DFT results

| Crystal | Space group | Case | Theory | Remark | Enthalpy of formation [eV per atom] | experimental value |
|---|---|---|---|---|---|---|
| Pd2SrGe2 | I4/mmm, No. 139 | - | MACE-MPA-0 (machine-learned potential) | - | -0.72 | - |
| SnGeSe2 | - | 2D form | PBEsol | doubtful: it includes the strain energy of another functional's geometry | -0.24 | - |
| AgCrSeTe | R3m | - | LDA | - | -0.13 | - |
| GaSb | - | - | PBE+SOC | - | -0.17 | formation enthalpy -41.9 kJ/mol, or -0.217 eV per atom |
| BiHfBaNaO6 | F-43m, No. 216 | - | SevenNet-0 (machine-learned potential) | - | -2.26 | - |
| CoBiLi2O4 | Cm, No. 8 | - | PBE+U | - | -1.66 | - |
| TiHfLaKO6 | F-43m, No. 216 | - | PBE | - | -3.09 | - |
| InCu2Au2Sb | I4mm, No. 107 | - | PBEsol | - | -0.09 | - |